Q: What does HSE06@PBE give for wurtzite CdS [P63mc]?
A: The calculated band gap is 2.1 eV.
Experiment gives CdS (P63mc) a band gap of 2.45 eV (298 K).

Q: What does PBEsol give for a neutral S vacancy (3-fold site) in a sheet of Cd2SbPS6 (30-atom cell) (remark: doubtful)?
A: The IP is 6.0 eV.

Q: What does r2SCAN give for Pt substituting for Ag (site 2 of 2) in 4H-Ag [P63/mmc] (2.78% Pt)?
A: The DOS near EF (about ±0.4 eV) is 0.254 states/eV per atom.

Q: What does r2SCAN give for the (001) surface plane of KCl (potassium chloride) (6.2 Å thick film) (remark: doubtful: it includes the strain energy of another functional's geometry)?
A: The surface formation energy is 0.1 J/m².
Measurements on it find a surface energy of 0.11 J/m² ((001) face, extrapolated to 0 K, cleavage or contact angle).

Task: estimate the rev-vdW-DF2 result for a chromium-on-tantalum substitution in TaWS4 (tantalum tungsten sulfide) [P-6m2] (1/4 substitution).
Answer: DOS near EF (about ±0.4 eV) 0.338 states/eV per atom

Task: estimate the PET-OMat-S (machine-learned potential) result for Nb2Ta2As4Sb3P [Cm].
Answer: Hill-averaged shear modulus GH 70.04 GPa, polycrystalline Young's modulus (Hill) 174.2 GPa, largest normal-mode wavenumber at the simulation cell's Brillouin-zone center 314.9 1/cm and E_mix (ref. TaNbAs2P2 and TaNbAs2Sb2, both Cm) 25.43 meV per atom

Q: What does SevenNet-0 (machine-learned potential) give for Sr2TiNbO6 (strontium titanium niobium oxide) [Fm-3m]?
A: The ΘD (elastic) is 541.2 K.

Task: estimate the vdW-DF-C09 result for zinc-blende BP.
Answer: atomic volume 12 Å3/atom
Measurements on it find a volume of 11.68 Å³/atom (diffraction).

Q: What does LDA give for the (010) surface of monoclinic ZrO2 [P21/c] (5.2 Å film) (remark: doubtful: it includes the strain energy of another functional's geometry)?
A: The surface formation energy is 2.6 J/m².
In experiments on ZrO2 (monoclinic, P21/c), the mean surface energy is 3.4 J/m² (surface enthalpy, anhydrous surface, averaged over facets, calorimetry on nanoparticles).

Task: estimate the HSE03 result for ordered Sc0.5Ga0.5N (10-10) [R-3m] (5.4 Å thick film) (remark: doubtful: the cells may differ in a second way, such as a distortion that only some of them made, so their differences needn't come from the stated change).
Answer: calculated band gap 1.5 eV

Task: estimate the PBE+D3(BJ) result for a sheet of AgAlCl4 [C2/m] (1 layer).
Answer: EA 3.2 eV

Task: estimate the LDA result for CsCl-type AlNi.
Answer: DOS near EF (about ±0.4 eV) 0.400 states/eV per atom